vdW-DF-cx run on tetragonal TiIr [P4/mmm] finished: V/N = 14.7 A^3/atom [expt.: volume 15.21 Å³/atom (diffraction)]